## MoSeTe, sheet
r2SCAN+D3(BJ)-ATM results
remark: doubtful
electron affinity: 4.9 eV

## NiCuAl2 [Cm, no. 8]
GGA-PBE results
a: 8.910 Å
b-axis lattice constant: 2.917 Å
lattice parameter c: 4.178 Å
lattice parameter β (conventional cell): 108.7 deg

## Ta2NbC3 [Immm]
PET-OMat-S (machine-learned potential) results
remark: without LO-TO splitting
highest optical phonon frequency at Γ: 609 cm⁻¹

## LiZnP [F-43m]
PET-OMat-S (machine-learned potential) results
volume: 16 Å³ per atom
expt.: volume 16.08 Å³/atom (diffraction)

## Mo3ReS7Te [P3m1, no. 156], neutral sulfur vacancy (V_S) (site 6 of 7), 36-atom supercell
r2SCAN+D3(BJ) results
average nearest-neighbor outward relaxation at the defect site: 0.014 Å
maximum host-atom displacement: 0.082 Å

## LaTe3, sheet
DFT-LDA results
DOS within ~0.4 eV of E_F: 0.721 states/eV per atom

## IrWO5 [Amm2, no. 38], tantalum substitutional on tungsten (Ta_W), on 1 of 4 sublattice sites
GGA-PBE results
substitutional energy: -2.4 eV

## anti-K2NiF4-type Ca4P2O, (100) slab, film 4.5 angstroms in thickness
HSE06 hybrid DFT results
calculated VBM–CBM gap: 1.6 eV

## Ta2NbN3 [P-6, no. 174]
rev-vdW-DF2 results
DOS within ~0.4 eV of E_F: 0.122 states/eV per atom

## TiSiO4 [Cmmm, no. 65], (100) slab, film 12.6 angstroms in thickness
GGA-PBE results
electron affinity: 6.2 eV

## BiSb3SeTe5 [Cm, no. 8], neutral antimony vacancy (V_Sb) (site 2 of 3), 30-atom cell, μ_i = μ_i(pure element)
DFT-LDA results
remark: doubtful: it includes the strain energy of another functional's geometry
defect formation energy: 2.1 eV

## WMo3S4Se4 [P3m1], Sb substituting for Mo (site 1 of 3), 1 in 9
PBE+D3(BJ) results
remark: doubtful
net magnetic moment of the simulation cell (spin only): 0.099 μ_B
largest local magnetic moment (spin contribution): 0.031 μ_B

## ordered Hf0.5ZrTi0.5N [Amm2, no. 38], (010) slab, film 11.5 angstroms in thickness
vdW-DF-C09 results
DOS within ~0.2 eV of E_F: 0.798 states/eV per atom

## PdCd3 [Pm-3m, no. 221], neutral cadmium vacancy (V_Cd), 32-atom supercell
GGA-PBEsol results
DOS within ~0.4 eV of E_F: 0.334 states/eV per atom

## ordered In0.5Ga0.5Bi [P3m1, no. 156], (11-20) slab, film 9.4 angstroms in thickness
PET-OMAD-S (machine-learned potential) results
surface formation energy: 0.3 J/m2

## Ni3Sn2Bi2 [C2/m], (001) surface, 10.5 Å film
r2SCAN meta-GGA results
work function: 4.2 eV

## SnC3O8 [C2, no. 5], boron substitutional on carbon (B_C) (site 2 of 2), on 1 of 6 sublattice sites
vdW-DF2 results
net magnetic moment of the simulation cell (spin only): 1 μ_B
largest local magnetic moment (spin contribution): 0.154 μ_B

## Li4CdP2 [R-3m, no. 166], (11-20) slab, film 10.9 angstroms in thickness
BLYP results
surface formation energy: 0.5 J/m2

## ordered CdSe0.5Te0.5 [R3m, no. 160], (11-20) slab, film 4.5 angstroms in thickness
GGA-PBE results
electron affinity: 3.6 eV

## TiSi [Cmmm], neutral Si-on-Ti antisite, 32-atom cell, Ti-rich
DFT-LDA results
remark: doubtful: it includes the strain energy of another functional's geometry
defect formation energy: 2.5 eV

## tetragonal perovskite SrHfO3, (100) slab, film 11.4 angstroms in thickness
GGA-PBE results
ionization potential (IP): 6.0 eV

## Si2GeC [P-4m2, no. 115]
PET-OMAD-S (machine-learned potential) results
remark: doubtful: the cell and its end members may not have kept one structure
ΔH_mix relative to SiC (F-43m) and SiGe (F-43m): 370.7 meV/atom

## YCo2Ge2 [I4/mmm, no. 139], nickel substitutional on cobalt (Ni_Co), on 1 of 10 sublattice sites
LAK results
DOS within ~0.4 eV of E_F: 0.525 states/eV per atom
near-E_F spin polarization: -19.55 %
net magnetic moment of the simulation cell (spin only): 12 μ_B
largest local magnetic moment (spin contribution): 1.517 μ_B

## TiSi4C5 [R3m, no. 160], neutral carbon vacancy (V_C) (site 3 of 5), 40-atom cell, μ_i = μ_i(pure element)
MACE-MPA-0 (machine-learned potential) results
defect formation energy: 1.8 eV